{"formula": "β-Ge3N4", "sg": "P63/m", "xc": "DFT-r2SCAN", "V/N [Å³/atom]": 12.3}
{"formula": "SnSeS", "sg": "P3̄m1, trigonal", "xc": "r²SCAN+rVV10", "V/N [Å³/atom]": 24.7}
{"formula": "AlMn₂B₄", "sg": "Immm, orthorhombic", "xc": "DFT-r2SCAN", "V/N [Å³/atom]": 8.4}
{"formula": "Bi2Sn2Se5", "sg": "C2/m", "xc": "r²SCAN+rVV10", "V/N [Å³/atom]": 29.7}
{"formula": "NiYSi", "sg": "I4₁md, tetragonal", "xc": "DFT-r2SCAN", "V/N [Å³/atom]": 18.0}
{"formula": "CoReSi", "sg": "P4/nmm, tetragonal", "xc": "DFT-r2SCAN", "V/N [Å³/atom]": 12.2}
{"formula": "Na2LiTeF", "sg": "P4/mmm", "xc": "HSE06+D3", "V/N [Å³/atom]": 17.3}
{"formula": "ZnZr₂Hf", "sg": "P4/mmm, tetragonal", "xc": "DFT-PBEsol", "V/N [Å³/atom]": 20.1}
{"formula": "copper(II) selenide", "sg": "F4̄3m, cubic", "xc": "r²SCAN+rVV10", "V/N [Å³/atom]": 19.9, "lab value": "CuSe (P63/mmc): volume = 19.31 Å³/atom (diffraction)"}
{"formula": "ScNaTe₂", "sg": "R3̄m, rhombohedral", "xc": "r²SCAN+rVV10", "V/N [Å³/atom]": 28.4}
{"formula": "AlEr₂Ge₂", "sg": "P4/mbm, tetragonal", "xc": "DFT-r2SCAN", "V/N [Å³/atom]": 20.3}
{"formula": "Nb₂ScC₂P", "sg": "P6₃/mmc, hexagonal", "xc": "DFT-r2SCAN", "V/N [Å³/atom]": 13.2}